First-principles data

| compound | symmetry | case | functional | remark | ΔHf [eV per atom] | lab value |
|---|---|---|---|---|---|---|
| tetragonal CaGd₄Pd₂Zn | No. 140 | - | PBE+U | - | -0.48 | - |
| tetragonal Hg₄MgSeTe₄ | No. 82 | - | SevenNet-l3i5 (machine-learned potential) | - | -0.31 | - |
| CdMnSSe | R3m | - | DFT (LDA) | not the ground state; doubtful: it includes the strain energy of another functional's geometry | -0.28 | - |
| monoclinic PtPdGeSi | No. 11 | - | PET-OMat-S (machine-learned potential) | - | -0.55 | - |
| cubic WOs₂Al | No. 225 | - | PET-OMat-S (machine-learned potential) | - | -0.14 | - |
| CdZn5Te6 | Amm2 | - | PBEsol+D3(BJ) | doubtful: it includes the strain energy of another functional's geometry | 0.03 | - |
| Mg3Cd4HgSe8 | Pm | - | MACE-MPA-0 (machine-learned potential) | - | -0.81 | - |
| PtAuNi2Si2 | P3m1 | - | DFT (LDA) | - | -0.37 | - |
| trigonal Nb₆CN₂ | No. 164 | - | DFT-PBEsol | - | -0.84 | - |
| trigonal AlSbO₄ | No. 154 | - | DFT-PBE | doubtful: it includes the strain energy of another functional's geometry | -1.86 | - |
| tetragonal Ru₄PtNi₃ | No. 123 | - | DFT-PBE | doubtful: it includes the strain energy of another functional's geometry | 0.15 | - |
| orthorhombic Zn₂SnO₄ | No. 55 | - | DFT-r2SCAN | doubtful: it includes the strain energy of another functional's geometry | -1.74 | - |
| VPtS4 | P2/m | - | DFT-r2SCAN | doubtful: it includes the strain energy of another functional's geometry | -0.63 | - |
| In3Sn | I4/mmm | - | PET-OMat-S (machine-learned potential) | - | -0.01 | - |
| cubic LaAlO₃ | - | - | DFT-PBEsol | - | -3.45 | LaAlO3 (perovskite, R-3c): formation enthalpy -1801.6 kJ/mol (298 K) |
| trigonal Pb₄S₂SeTe | No. 156 | - | DFT-r2SCAN | doubtful: it includes the strain energy of another functional's geometry | -0.47 | - |
| BiSb3Sn4O14 | R-3m | - | PBE+D3(BJ) | doubtful: it includes the strain energy of another functional's geometry | -1.47 | - |
| trigonal Hf₂TiO₆ | No. 164 | - | DFT-r2SCAN | - | -3.58 | - |
| TaMoTe₄ | - | atomically thin sheet | DFT-PBEsol | - | -0.23 | - |
| orthorhombic BaSnZr₂O₆ | No. 25 | - | DFT-PBEsol | - | -2.93 | - |
| monoclinic ordered Al₀.₅In₀.₅N | No. 10 | ordered P2/m structure with 56% unlike-atom pairs | PET-OMAD-S (machine-learned potential) | - | -0.46 | - |
| trigonal LaAgOTe | No. 156 | - | r²SCAN+D3(BJ)-ATM | - | -1.65 | - |
| tetragonal Li₂PbPBi | No. 99 | - | MS2 | - | -0.15 | - |
| tetragonal Ba₂FeTaO₆ | No. 123 | - | DFT (LDA) | not the ground state; doubtful: it includes the strain energy of another functional's geometry | -2.93 | - |
| tetragonal Bi₂O₂Se | No. 139 | - | DFT-PBEsol | - | -1.05 | formation enthalpy -438 kJ/mol (give or take 0.035, at 298 K, from decomposition pressures) |
| ZrS2 | I41/amd | - | PET-MAD-S 1.6+D3(BJ) (machine-learned potential) | - | -1.77 | ZrS2 (trigonal, P-3m1): formation enthalpy -569 kJ/mol |
| rhombohedral ordered Na₀.₂₅Li₁.₇₅O | No. 166 | - | MACE-MPA-0 (machine-learned potential) | - | -1.53 | - |
| monoclinic Ge₂BiSb₃Se₈ | No. 8 | - | SevenNet-0 (machine-learned potential) | doubtful: it includes the strain energy of another functional's geometry | -0.05 | - |
| monoclinic ordered Sn₀.₆₂₅Ge₀.₃₇₅O | No. 8 | - | DFT (LDA) | doubtful: it includes the strain energy of another functional's geometry | -1.36 | - |
| hexagonal LuS | No. 194 | - | revPBE | doubtful: it includes the strain energy of another functional's geometry | -1.59 | LuS (Fm-3m): formation enthalpy -416.6 kJ/mol (powder, 298 K, Knudsen effusion mass spectrometry with Gibbs-Duhem integration) |
| monoclinic ZrPtNi₂Si₄ | No. 6 | - | DFT-PBEsol | - | -0.55 | - |
| trigonal GaVCSi | No. 156 | - | DFT (LDA) | doubtful: it includes the strain energy of another functional's geometry | 0.63 | - |